When h-BN [P63/mmc] is calculated with rev-vdW-DF2, the Voigt–Reuss–Hill shear modulus is 92.79 GPa, the VRH-averaged elastic modulus E is 227.6 GPa, the C11 is 882.4 GPa, the C12 is 200.8 GPa and the C13 is -2.82 GPa. Measurements on it find a Young's modulus of 33.9 GPa (hexagonal, ceramic, 297 K, hot-pressed, 97% BN, perpendicular to molding pressure), a C11 of 830 GPa (hexagonal, highly oriented pyrolytic) and a C12 of 169 GPa (single crystal, 300 K). Measurements on BN (zincblende, F-43m) find a shear modulus of 410 GPa (ceramic, resonance ultrasound spectroscopy with micromechanics correction).
When MnFeCo₂ [Cmm2, orthorhombic] is calculated with MEAM (force field), the Voigt–Reuss–Hill shear modulus is 55.70 GPa and the VRH-averaged elastic modulus E is 151.9 GPa.
We ran PET-OMat-S (machine-learned potential) on MnCoPd₃Ni₃ [P4̄m2, tetragonal] and found that its Voigt–Reuss–Hill shear modulus is 69.36 GPa, its VRH-averaged elastic modulus E is 181.0 GPa, its C11 is 206.2 GPa, its C12 is 139.8 GPa, its C13 is 120.7 GPa and its C33 is 218.1 GPa.
We ran MACE-MPA-0 (machine-learned potential) on FeCoB₂ [Cc, monoclinic] and found that its Voigt–Reuss–Hill shear modulus is 150.1 GPa, its VRH-averaged elastic modulus E is 377.7 GPa, its largest normal-mode wavenumber at the simulation cell's Brillouin-zone center is 737.3 cm⁻¹, its energy relative to the ordered P21/m structure is -0.043 meV per atom, its νH is 0.258 and its polycrystalline P-wave velocity is 7.935 km/s.
When MgZnGe₂O₆ [R3, rhombohedral] is calculated with PBEsol, the Voigt–Reuss–Hill shear modulus is 80.64 GPa, the VRH-averaged elastic modulus E is 210.1 GPa, the C11 is 353.9 GPa, the C12 is 146.9 GPa and the C13 is 88.24 GPa.
We ran MACE-MPA-0 (machine-learned potential) on CsLiTa2O6 [Fm-3m] and found that its Voigt–Reuss–Hill shear modulus is 109.7 GPa, its VRH-averaged elastic modulus E is 272.9 GPa, its νH is 0.244, its polycrystalline P-wave velocity is 6.608 km/s, its aggregate shear-wave velocity VS is 3.844 km/s and its Debye temperature derived from elastic moduli is 534.9 K.
We ran LDA on GaAlP₂ [P3m1, trigonal] and found that its Voigt–Reuss–Hill shear modulus is 49.31 GPa, its VRH-averaged elastic modulus E is 124.3 GPa, its C11 is 158.7 GPa, its C12 is 56.82 GPa and its C13 is 40.87 GPa.
We ran PET-OMat-S (machine-learned potential) on SnSi₂C₃ [I4̄m2, tetragonal] and found that its Voigt–Reuss–Hill shear modulus is 134.9 GPa, its VRH-averaged elastic modulus E is 321.7 GPa, its C11 is 387.4 GPa, its C12 is 26.34 GPa, its C13 is 109.7 GPa and its C33 is 299.8 GPa.
We ran SevenNet-l3i5 (machine-learned potential) on Na2LiGa3S3Se3 [P31c] and found that its Voigt–Reuss–Hill shear modulus is 10.61 GPa, its VRH-averaged elastic modulus E is 29.68 GPa, its largest normal-mode wavenumber at the simulation cell's Brillouin-zone center is 290.8 cm⁻¹, its energy per atom referenced to the P31m-ordered phase with 67% unlike pairs is -0.209 meV per atom, its νH is 0.399 and its polycrystalline P-wave velocity is 3.927 km/s.
We ran SevenNet-0 (machine-learned potential) on Mg₆InSn [P4/mmm, tetragonal] and found that its Voigt–Reuss–Hill shear modulus is 7.00 GPa, its VRH-averaged elastic modulus E is 19.79 GPa, its C11 is 51.81 GPa, its C12 is 31.62 GPa, its C13 is 31.44 GPa and its C33 is 52.12 GPa.
When CuAu-type InGaAs₂ is calculated with PBE (remark: doubtful), the Voigt–Reuss–Hill shear modulus is 28.95 GPa, the VRH-averaged elastic modulus E is 73.61 GPa, the C11 is 93.57 GPa, the C12 is 27.02 GPa, the C13 is 39.47 GPa and the C33 is 83.63 GPa.
When zincblende SnGe is calculated with PBEsol, the Voigt–Reuss–Hill shear modulus is 30.70 GPa, the VRH-averaged elastic modulus E is 77.25 GPa, the C11 is 82.82 GPa, the C12 is 38.37 GPa, the C44 is 38.12 GPa and the νH is 0.258.
We ran LDA on zincblende CdTe [F4̄3m, cubic] and found that its Voigt–Reuss–Hill shear modulus is 12.86 GPa, its VRH-averaged elastic modulus E is 35.48 GPa, its C11 is 70.34 GPa, its C12 is 33.37 GPa, its C13 is 44.10 GPa and its C33 is 59.34 GPa. As measured, it has a shear modulus of 14.2 GPa, a Young's modulus of 36.5 GPa, a C11 of 53.5 GPa (300 K) and a C12 of 38.4 GPa (zincblende).
When rocksalt ZnO [Fm3̄m, cubic] is calculated with vdW-DF-cx, the Voigt–Reuss–Hill shear modulus is 66.32 GPa, the VRH-averaged elastic modulus E is 177.5 GPa, the C11 is 247.1 GPa, the C12 is 150.8 GPa and the C44 is 82.21 GPa. As measured, ZnO (P63mc) has a shear modulus of 47 GPa. As measured, ZnO (wurtzite, P63mc) has a Young's modulus of 124 GPa (Voigt average from measured single-crystal stiffnesses).
When zincblende CdSe is calculated with MACE-MPA-0 (machine-learned potential), the Voigt–Reuss–Hill shear modulus is 12.49 GPa, the VRH-averaged elastic modulus E is 33.83 GPa, the C11 is 47.66 GPa, the C12 is 34.29 GPa, the C44 is 18.96 GPa and the νH is 0.354. Experiment gives CdSe (F-43m) a Young's modulus of 53 GPa (film, on GaSb (211)B substrate, nanoindentation). Experiment gives CdSe (P63mc) a shear modulus of 15 GPa (polycrystal, 298 K) and a Poisson's ratio of 0.37.
We ran MACE-MPA-0 (machine-learned potential) on TiZrC₂ [P4/mmm, tetragonal] and found that its Voigt–Reuss–Hill shear modulus is 172.5 GPa, its VRH-averaged elastic modulus E is 416.0 GPa, its C11 is 462.9 GPa, its C12 is 144.2 GPa, its C13 is 105.9 GPa and its C33 is 485.0 GPa.